{"formula": "Pb3Cd3STe5", "sg": "Pmmm", "xc": "r²SCAN", "volume per atom [Å³/atom]": 30.3}
{"formula": "Sr3ZrTi2O9", "sg": "Cmmm", "case": "-0.75% biaxial strain in the (001) plane", "xc": "TPSS", "calculated band gap E_g [eV]": 2.40}
{"formula": "ordered NbMo0.5W0.5S4", "case": "nanosheet, +1% biaxial strain in its plane", "xc": "GGA-PBE", "average nearest-neighbor distance [Å]": 2.446, "out-of-plane distance between the outermost atoms [Å]": 3.139, "shortest center-to-vertex distance in the W coordination polyhedron [Å]": 2.429, "distance from W to its farthest first-shell neighbor [Å]": 2.434}
{"formula": "BaSc2HfO6", "sg": "R32", "xc": "GGA-PBE", "remark": "doubtful", "direction-averaged hole mass m_h (harmonic mean) [m_0]": 0.966}
{"formula": "rocksalt SnS", "sg": "Fm-3m", "xc": "r²SCAN", "volume per atom [Å³/atom]": 24.5, "observed": "volume = 24.39 Å³/atom (diffraction)"}
{"formula": "PtCd4", "sg": "Ccce", "xc": "PET-OMat-S (machine-learned potential)", "enthalpy of formation [eV/atom]": -0.12}
{"formula": "SbVSe2Te2", "sg": "P2/m", "case": "-1% biaxial strain in the (100) plane", "xc": "GGA-PBEsol", "magnetic moment [Bohr magnetons per atom]": 0.00}
{"formula": "SnBiSbTe4", "case": "nanosheet, +1% uniaxial strain in its plane, at right angles to a shortest lattice vector", "xc": "HSE06@PBE", "calculated E_g (direct) [eV]": 1.035}